Computed values

MgGa [C2/m], +1.6% uniaxial strain along [001] by HSE06 -> calculated E<sub>g</sub> 0.00 eV
PdSe<sub>2</sub> [#14] by optPBE-vdW -> calculated minimum direct energy gap 0.610 eV
VBO<sub>3</sub> [#148] by TPSS (remark: not the ground state) -> largest local spin magnetic moment μ<sub>spin</sub> 1.762 Bohr magnetons
Ir<sub>8</sub>Ni [#139], +1.5% uniaxial strain parallel to [100] by HSE06 -> calculated E<sub>g</sub> 0.00 eV
MgO [#221], under an applied pressure of 8 GPa by AFQMC -> compression modulus 199 GPa [expt.: MgO (rock salt, Fm-3m) at ambient pressure: bulk modulus 162.8 GPa (single crystal, 300 K, Brillouin light scattering with XRD)]
Ca<sub>2</sub>Si<sub>3</sub>O<sub>8</sub> [#12] by PBEsol -> strong-absorption onset (α = 10 μm⁻¹) 6.202 eV, reflectance (589 nm) 9.133 %, index of refraction at 589 nm 1.866, imaginary refractive index (589 nm) 0.000, index of refraction at 193 nm 2.213, imaginary refractive index (193 nm) 0.179
Sn2GeTeSe3 [P1], P1 order with 46% unlike pairs by rVV10 -> calculated E<sub>g</sub> 0.00 eV
TiFe<sub>4</sub>Zn [#216], ε<sub>biax</sub> = -0.8% in the (110) plane by PBEsol+DMFT -> long-time d-shell moment in the paramagnet (maximum over sites) 0.901 Bohr magnetons, largest instantaneous d-electron local moment 1.944 Bohr magnetons, quasiparticle mass enhancement 2.253
Ta2AlWN2 [P21/m] by PBEsol -> cell volume per atom 12.2 Å^3/atom
TeS<sub>3</sub>O<sub>8</sub> [#5] by PBEsol -> ΔE<sub>f</sub> -1.09 eV per atom
Hf<sub>4</sub>Si<sub>2</sub>CO [#164] by SevenNet-0 (machine-learned potential) (remark: doubtful: it relaxed to a cell whose proportions differ from the given one's by over 8%) -> arithmetic mean of the Voigt and Reuss shear moduli 64.81 GPa, modulus of elasticity (Hill average) 170.5 GPa, elastic tensor component C<sub>11</sub> 237.1 GPa, elastic tensor component C<sub>12</sub> 126.5 GPa, elastic tensor component C<sub>13</sub> 124.1 GPa, elastic tensor component C<sub>33</sub> 179.2 GPa
InGa<sub>3</sub>Al<sub>3</sub>As<sub>7</sub> [#160] by r²SCAN+D4 -> calculated E<sub>g</sub> 0.90 eV
Fe<sub>2</sub>CoGe [#216], ε<sub>biax</sub> = +2% in the (110) plane by MS-B86bl -> mean density of states in a window of roughly ±0.2 eV centred on E<sub>F</sub> 0.468 states/eV per atom, mean magnitude of the group velocity on the Fermi surface 3.806 10⁵ m/s, spin polarization near the Fermi level 25.91 %, largest local spin magnetic moment μ<sub>spin</sub> 2.714 Bohr magnetons
AgCuHgGeSe<sub>4</sub> [#39] by r²SCAN -> cell volume per atom 25.1 Å^3/atom
YSb2O4Cl [P4/mmm] by MACE-MPA-0 (machine-learned potential) -> lowest zone-center optical phonon frequency (negative if imaginary) 68.72 cm⁻¹
Pb<sub>4</sub>Sn<sub>3</sub>Se<sub>7</sub> [#160] by SevenNet-0 (machine-learned potential) -> cell volume per atom 29.1 Å^3/atom
NiAs-type MoN [P63/mmc], +3.6% shear strain between [11-20] and [1-100] by PBEsol -> mean density of states in a window of roughly ±0.2 eV centred on E<sub>F</sub> 0.469 states/eV per atom, mean magnitude of the group velocity on the Fermi surface 6.895 10⁵ m/s, strain energy per atom 7.636 meV/atom, shearing stress (τ) 7.028 GPa
MnFe<sub>4</sub>Pt<sub>4</sub>Ni [#99] by PET-OMat-S (machine-learned potential) -> ΔE<sub>f</sub> -0.20 eV per atom
Sn3Si3C4Ge2 [Cm], +0.8% biaxial strain in the (001) plane by MACE-MPA-0 (machine-learned potential) -> cell volume per atom 16.9 Å^3/atom
LaSH [P-6m2], at 6 GPa by MACE-MPA-0 (machine-learned potential) -> cell volume per atom 17.0 Å^3/atom
Tl<sub>4</sub>O<sub>5</sub>Te [#87] by r²SCAN -> electron effective mass 0.38 m_e
Pt<sub>3</sub>PdS<sub>8</sub> [#166] by BEEF-vdW -> ΔE<sub>f</sub> -0.32 eV per atom
ScMnSi [#62], in the unit cell of ScMnGe by PBEsol -> mean density of states in a window of roughly ±0.4 eV centred on E<sub>F</sub> 0.860 states/eV per atom, largest local spin magnetic moment μ<sub>spin</sub> 2.378 Bohr magnetons
Au5Cu [P-62m] by r²SCAN+D4 -> calculated E<sub>g</sub> 0.00 eV
Sr<sub>2</sub>CdO<sub>3</sub> [#139] by HSE06 -> calculated E<sub>g</sub> 2.79 eV
ScAgCuAl [#216] by HSE06 -> calculated E<sub>g</sub> 0.00 eV
C<sub>10</sub>H<sub>11</sub>NTe [#2], under an applied pressure of 1 GPa by optPBE-vdW -> electron effective mass 1.99 m_e
VRuFeIn [#216] by HSE12s -> lowest zone-center optical phonon frequency (negative if imaginary) 192.3 cm⁻¹
Cu5In2 [Cccm] by WC -> mean density of states in a window of roughly ±0.4 eV centred on E<sub>F</sub> 0.312 states/eV per atom
CaAl<sub>2</sub>S<sub>4</sub> [#97], +1.6% uniaxial strain parallel to [100] by PBEsol -> lowest zone-center optical phonon frequency (negative if imaginary) 73.35 cm⁻¹, mean clamped-ion dielectric constant 5.239, long-wavelength refractive index n<sub>∞</sub> averaged over polarisation directions 2.289
L10 FePt, under an applied pressure of 8 GPa by PBEsol+SOC -> calculated E<sub>g</sub> 0.00 eV
TiNiAl<sub>4</sub> [#22] by HSEsol+SOC -> mean density of states in a window of roughly ±0.2 eV centred on E<sub>F</sub> 0.430 states/eV per atom